We ran DFT-PBEsol on gamma-titanium monohydride (P4₂/mmc, no. 131) (biaxially strained by -2.4% in the (001) plane) (remark: without LO-TO splitting) and found that its highest zone-center phonon frequency is 1510 cm⁻¹.

We ran DFT-r2SCAN on Mg2Cd3ZnTe6 (C222) (+0.5% uniaxial strain along [100]) and found that its longest distance from Te to its first shell of neighbours is 2.844 Å and its mean transverse strain is -0.194 %.

When Al₂InGaO₆ (aluminum indium gallium oxide) (R3, no. 146) is calculated with DFT (LDA), the volume is 9.5 Å³ per atom.

When Mn₂Fe₃O₈ (manganese iron oxide) (Cmce, no. 64) is calculated with PBE+U, the formation energy is -1.60 eV per atom.

When zinc tin nitride (R3m, no. 160) (biaxially strained by +2% in the (0001) plane) is calculated with PET-OMAD-S (machine-learned potential), the volume is 13.9 Å³ per atom.

We ran DFT-HSE06 on a sheet of titanium disulfide and found that its electron affinity is 5.46 eV.

When zinc-blende gallium nitride (F4̄3m, no. 216) is calculated with PET-OMAD-S (machine-learned potential), the volume is 11.4 Å³ per atom. When GaN (P63mc) is measured, the volume is 11.52 Å³/atom (diffraction).

We ran HSE06@PBE on GeSi₅N₈ (Pm, no. 6) ([001] axis strained uniaxially by +2.4%) and found that its calculated band gap is 5.43 eV.

When ZrNiP (zirconium nickel phosphide) (P6̄2m, no. 189) is calculated with DFT-PBE, the density of states within about 0.2 eV of the Fermi level is 0.743 states/eV per atom.

When rock-salt silicon carbide (Fm3̄m, no. 225) is calculated with DFT (LDA) (remark: doubtful: it includes the strain energy of another functional's geometry), the formation energy is 0.43 eV per atom. Experiment gives SiC (3C, F-43m) a formation enthalpy of -62.7 kJ/mol (298 K).

When W3MoO12 (P4) (-3% biaxial strain in the (001) plane, other dimensions held) is calculated with DFT-PBE (remark: doubtful), the shortest distance from W to its first shell of neighbours is 1.735 Å.

We ran DFT-PBE on Ba2OFCl (Cmme) and found that its formation energy is -2.93 eV per atom.

We ran DFT-r2SCAN on SrPbTi2O6 (P4/mmm) and found that its calculated band gap is 2.31 eV. When Pb0.5Sr0.5TiO3 (alloy) is measured, the optical gap is 3.55 eV (film).

We ran MACE-MPA-0 (machine-learned potential) on K6CTe (P-6m2) and found that its volume is 40.6 Å³ per atom.

We ran DFT-PBEsol on zinc-blende boron phosphide and found that its volume is 11.6 Å³ per atom. As measured, BP (F-43m) has a volume of 11.77 Å³/atom (diffraction).

We ran DFT (LDA) on TaNbP₂ (tantalum niobium phosphide) (Imm2, no. 44) (biaxially strained by -1% in the (010) plane) and found that its energy relative to the unstrained cell is 3.618 meV/atom and its mean in-plane stress, positive in tension is -3.577 GPa.